{"compound": "Mo6Ta4TiZr", "space_group": "C2/m, no. 12", "method": "PET-OMat-S (machine-learned potential)", "volume [Å³ per atom]": 17.0}
{"compound": "wurtzite InAs", "method": "r²SCAN", "volume [Å³ per atom]": 28.5, "expt.": "InAs (F-43m): volume = 27.79 Å³/atom (diffraction)"}
{"compound": "Cu5Co", "space_group": "P2/m, no. 10", "method": "GGA-PBEsol", "volume [Å³ per atom]": 11.2}
{"compound": "ordered In1.5Al0.5Te3", "space_group": "Cm, no. 8", "method": "r²SCAN+D3(BJ)", "volume [Å³ per atom]": 32.7}